[DFT-LDA] Li in Cmcm, #63: cell volume per atom = 18.6 Å³ per atom; vs observed: Li (Im-3m): volume 21.05 Å³/atom (20 K, diffraction)
[DFT (PBEsol)] CsK3P2O6F2 in Pmn2_1, #31: cell volume per atom = 17.7 Å³ per atom
[SevenNet-l3i5 (machine-learned potential)] ZrTiN in Cmmm, #65, (010) slab, 7.7 Å thick: E_surf = 1.47 J m⁻²
[r2SCAN+D3(BJ)] rhombohedral Sb2Se3 in R-3m, #166, neutral Vac_Se (3-fold site), in the selenium-rich limit, using a cell of 35 atoms (remark: doubtful: it includes the strain energy of another functional's geometry): E_f = 1.62 eV
[revTPSS] AsP in R3m, #160, (11-20) slab, 12.7 Å thick (remark: doubtful: it includes the strain energy of another functional's geometry): E_surf = 0.54 J m⁻²
[rev-vdW-DF2] zincblende TaC, (110) slab, 8.5 Å thick: computed E_gap = 0.00 eV
[PET-OMat-S+D3(BJ) (machine-learned potential)] InAlS3 in R3c, #161, P_S, on 1 of 18 sublattice sites: substitution energy E_sub = 2.19 eV
[B3LYP] α-MoCl3 in C2/m: computed maximum bandgap in the neighbourhood of the Fermi energy = 3.362 eV, computed occupied-unoccupied gap = 3.362 eV, highest spin moment of any atom = 1.922 μ_B
[DFT (PBE)] GaAlNP in P3m1, neutral Ga-on-N antisite, 36-atom cell: computed occupied-unoccupied gap = 0.000 eV
[DFT (PBEsol)] Sn3Ge3N8 in Pm, #6: compression modulus = 120 GPa
[DFT (PBE)] MoS2, neutral S_Mo in a sheet, biaxially strained in plane by -2.4%, supercell of 36 atoms, sulfur-rich: E_f = 4.03 eV
[r2SCAN meta-GGA] ZrTi3Nb2N6 in P4/mmm, C substituting for N (next to 6 Ti), 4.17% C: a = 3.099 angstrom, lattice parameter c = 13.05 angstrom, mean dopant-site bond length (CN = 6) = 2.134 angstrom, relative change in volume per atom = 0.183 %